Cu2Sb-type manganese aluminum germanide (space group P4/nmm), (100) surface, 9.7 Å film; PBE; mean distance to the nearest neighbour 2.509 Å; distance between the film's outermost nuclei 8.121 Å; shortest distance between two atoms 2.469 Å
cubic cobalt monogermanide; r2SCAN; volume 12.0 Å³/atom
FeNi3 (space group I4/mmm), (100) surface, 7.0 Å film; PBEsol; net magnetic moment 1.23 μB/atom
SiGeO4 (space group Cmmm), (100) surface, 9.2 Å film; SevenNet-0 (machine-learned potential); surface energy 1.14 J/m2
carbon, point defect F(C) in a sheet, 1 in 32; HSE06 (remark: doubtful: the step to a band edge, which was taken from another method's bands, may not hold here); calculated widest gap near the Fermi level 1.609 eV; calculated gap between filled and empty levels 1.609 eV
wurtzite magnesium telluride, (10-10) surface, 12.0 Å film; LDA (remark: doubtful: it includes the strain energy of another functional's geometry); surface energy 0.38 J/m2
Sn2CdPb3TeSe5 (space group Cmmm); LDA (remark: doubtful: it includes the strain energy of another functional's geometry); energy of mixing from Pb3CdSn2Te6 and Pb3CdSn2Se6 in the Cmmm structure 12.99 meV/atom
Al9NbTi2 (space group C2/m), neutral point defect Nb(Ti), 36-atom cell; r2SCAN; density of states within about 0.4 eV of the Fermi level 0.306 states/eV per atom
ZnPbSSe (space group P63mc), (10-10) surface, 3.4 Å film; r2SCAN; mean distance to the nearest neighbour 2.445 Å; distance between the film's outermost nuclei 1.282 Å; shortest distance between two atoms 2.281 Å
AlScYN3 (space group P3m1); SevenNet-0 (machine-learned potential); volume 11.6 Å³/atom
Ag4SeSO8 (space group F222); r2SCAN; hole mass (harmonic mean over directions) 1.444 m_e; energy of mixing from Ag2SO4 and Ag2SeO4 in the Fddd structure 2.227 meV/atom
ordered W0.5Mo0.5Ni2 (space group C2/m), (100) surface, 15.2 Å film; PBEsol; density of states within about 0.2 eV of the Fermi level 0.911 states/eV per atom
WSi3C4 (space group P3m1); r2SCAN; lattice constant a 3.092 Å; lattice constant c 21.17 Å
CoNi2Si6 (space group I4/mmm), (100) surface, 7.6 Å film; PBE; density of states within about 0.2 eV of the Fermi level 0.278 states/eV per atom
tetragonal strontium zirconium oxide (space group I4/mcm); r2SCAN; volume 13.9 Å³/atom; vs experiment: SrZrO3 (Pnma): volume = 13.79 Å³/atom (diffraction)
B3P2N (space group Cmc21); MACE-MPA-0 (machine-learned potential); volume 10.3 Å³/atom